DFT results

| compound | space group | system | theory | remark | result | experimental value |
|---|---|---|---|---|---|---|
| ordered Si0.5Ge0.5 | Pmma | biaxially strained by +0.5% in the (001) plane | Tersoff (force field) | - | lowest ω_opt(Γ) (< 0 if imaginary) 179.0 cm-1 | - |
| YTlOSe | Pmm2 | - | PBE | - | hole eff. mass (directional harmonic avg.) 0.551 m_e | - |
| CuInSn2O6 | Pmm2 | - | PBEsol | - | lattice parameter a 3.429 Å; b lattice parameter 7.917 Å; cell length c 5.105 Å; calculated density 6.133 g/cm3; mean nearest-neighbour distance 2.003 Å; shortest bond length from Sn to its first coordination sphere 1.956 Å | - |
| Fe2PtNi | Pmm2 | - | WC | - | average DOS within approximately ±0.2 eV of the Fermi level 0.893 states/eV per atom; mean carrier speed at the Fermi energy 2.928 10⁵ m/s; spin polarisation near the Fermi level -46.46 %; largest atomic spin magnetic moment 2.629 μ_B | - |
| In3GaP3Sb | Pm | - | PET-MAD-S 1.6 (machine-learned potential) | - | B_0 59 GPa | - |
| AgSbCl4 | C2/m | biaxially strained by +3% in the (100) plane | vdW-DF-cx | - | volume 28 Å³ per atom | - |
| ordered Ga0.75Al0.25P | P3m1 | -2% [0001] uniaxial strain | MACE-MPA-0 (machine-learned potential) | - | strain energy E_s 4.510 meV per atom; uniaxial stress (+ tensile, − compressive) -3.436 GPa | - |
| CuZnFeF6 | P42nm | - | r2SCAN | - | largest atomic spin magnetic moment 3.940 μ_B | - |
| ordered Zn0.5Hg0.5S | P-4m2 | - | SevenNet-0 (machine-learned potential) | - | stiffness matrix element C44 28.52 GPa; Poisson's ratio (Voigt–Reuss–Hill average) 0.343; v_L (polycrystal) 3.746 km/s; v_t (polycrystal) 1.830 km/s; Debye temperature (elastic) 213.7 K | - |
| Pb7S6Se | C2/m | - | r2SCAN | - | shortest bond length from Pb to its first coordination sphere 2.979 Å; maximum first-shell bond length around lead 3.058 Å | - |
| Sn3Ge3P5N3 | P-6 | - | PBEsol | - | E_form 0.4 eV per atom | - |
| vacancy-ordered double perovskite Cs2TeCl6 | Fm-3m | +2% biaxial strain in the (001) plane, other dimensions held | LDA | doubtful | hole eff. mass (directional harmonic avg.) 2.807 m_e | - |
| RhCuAl4 | Cmmm | - | PBEsol | - | average DOS within approximately ±0.2 eV of the Fermi level 0.404 states/eV per atom | - |
| cubic SRO | Pm-3m | - | PBE | not the ground state | magnetic moment per atom 0.4 μB/atom | SrRuO3 (orthorhombic distorted perovskite (GdFeO3 type), Pnma): saturation moment per atom 0.28 μB (high-field magnetization) |
| MoRu2Al | Fm-3m | - | PBE | - | lowest ω_opt(Γ) (< 0 if imaginary) 139.7 cm-1 | - |
| HfMoCSi | R3m | - | PBEsol | - | lattice parameter a 3.185 Å; cell length c 19.06 Å; calculated density 9.357 g/cm3; mean nearest-neighbour distance 2.277 Å | - |
| HfSnS4 | - | 2D sheet | MS2 | - | electron affinity 6.2 eV | - |
| Ba2PbTiO6 | Fm-3m | - | PBE | - | conduction-band effective mass 0.37 m_e | - |
| ordered GaP0.2As0.8 | R3m | - | GFN1-xTB (tight binding) | without LO-TO splitting | highest optical phonon frequency at Γ 318 cm-1 | - |
| MnFePt6 | P4/mmm | - | optB86b-vdW | - | E_form -0.2 eV per atom | - |
| NiCuZn2 | Pmmm | biaxially strained by +2.4% in the (010) plane | r2SCAN | - | lowest ω_opt(Γ) (< 0 if imaginary) 148.2 cm-1 | - |
| Na3Hg | Fm-3m | under 6 GPa pressure | rVV10 | - | calculated electronic band gap 0.0 eV | - |
| Mn3Fe3Ge2 | P-6m2 | -3% [0001] uniaxial strain | PBEsol | - | volume 11 Å³ per atom | - |
| phenacite-type germanium nitride | - | - | LDA | - | calculated E_g (direct) 1.859 eV | - |
| TiSe2O6 | P21/c | +1.5% biaxial strain in the (100) plane | PBE | - | strain energy E_s 0.909 meV per atom; average in-plane normal stress (+ tensile, − compressive) 0.574 GPa | - |
| MgZn3Te4 | Cm | - | PBEsol | - | E_form -0.5 eV per atom | - |
| tungsten ditelluride | - | 2D sheet, ε_biax = +1.6% in plane | WC | - | calculated electronic band gap 1.0 eV | - |
| Sn4Ge3Si5 | Cm | - | GFN1-xTB (tight binding) | without LO-TO splitting | highest optical phonon frequency at Γ 505 cm-1 | - |
| Ru3Ni | Immm | under 3 GPa pressure | LDA | - | calculated electronic band gap 0.0 eV | - |
| SnZnO2 | P4mm | - | revTPSS | doubtful: it includes the strain energy of another functional's geometry | E_form -1.2 eV per atom | - |
| RuSi2 | Fm-3m | - | LDA | - | average DOS within approximately ±0.2 eV of the Fermi level 0.728 states/eV per atom; mean carrier speed at the Fermi energy 5.800 10⁵ m/s | - |
| TaZr2NbO8 | P-4m2 | - | LAK | doubtful | average DOS within approximately ±0.4 eV of the Fermi level 0.521 states/eV per atom | - |